First-principles data

compound  symmetry  functional  result  measured
LaSeI  R-3m  HSEsol  volume 37.7 Å³/atom  -
Cs₃As₇  R3, No. 146  r2SCAN+rVV10  volume 39.0 Å³/atom  Cs3As7 (Pbca): volume = 36.98 Å³/atom (diffraction)
NaCrS₂  Fd-3m, No. 227  DFT (PBE)  largest atomic moment 2.77 μB; magnetisation 0.49 T; lead of parallel spins over the best other order 18 meV per magnetic atom  NaCrS2 (O3-type layered, rhombohedral, R-3m): ordered moment = 3 μB (for Cr, quoted experimental value)
chalcopyrite CuGaS₂  I-42d, No. 122  hybrid DFT (HSE06)  formation energy -0.73 eV/atom  -
LiY₂SbO₆  P2₁/c, No. 14  DFT (PBE)  magnetic moment 0.00 μB/atom  -
CuBeInS₃  Cc, No. 9  HSE06, on the structure from r2SCAN, of the electrons alone, at long wavelengths  refractive index in HSE06 2.476; birefringence in HSE06 0.019  -
EuCr₂O₄  P2/c, No. 13  r2SCAN+U  volume 12.4 Å³/atom  -
Na₂AgTaTe₄  P-42m, No. 111  hybrid DFT (HSE06)  calculated band gap 2.17 eV  -
Mg₂SnP₂Te  I-4m2, No. 119  r2SCANh  calculated least direct gap 1.60 eV; density 3.61 g/cm³; energy above competing phases 45 meV/atom  -
Na2PtTe2  Cmc21  DFT (r2SCAN)  density 6.00 g/cm³; energy above competing phases 10 meV/atom; cohesive energy 3.30 eV/atom  -
KVMoF₆  P4₂/mmc, No. 131  r2SCAN+U  density 3.53 g/cm³; energy above competing phases 28 meV/atom  -
Fe₂SeS₃  R-3, No. 148  DFT (r2SCAN)  formation energy -0.40 eV/atom  -